First-principles data

formula & symmetry & case & method & V/N [A^3/atom] & experiment \\
\hline
La$_{2}$AsSe & #59 & - & PBEsol & 27.9 & - \\
HfGeO$_{4}$ & #65 & - & PBEsol & 10.9 & HfGeO4 (I41/a): volume 10.34 Å³/atom (diffraction) \\
cubic In₂WBr₆ & Fm-3m & - & PBEsol & 28.4 & - \\
MgLaFe & C2/m & at 2 GPa & r2SCAN & 22.9 & - \\
In$_{4}$BNP$_{4}$ & #160 & -1.2% uniaxial strain parallel to [0001] & N12 & 20.1 & - \\
C2H7N3Se2 & P-1 & - & HSE06+D3(BJ) & 10.3 & - \\
Ga$_{2}$AlP$_{2}$As & #25 & - & GFN1-xTB (tight binding) & 22.4 & - \\
SrAuP & I-4m2 & - & PBEsol & 22.6 & - \\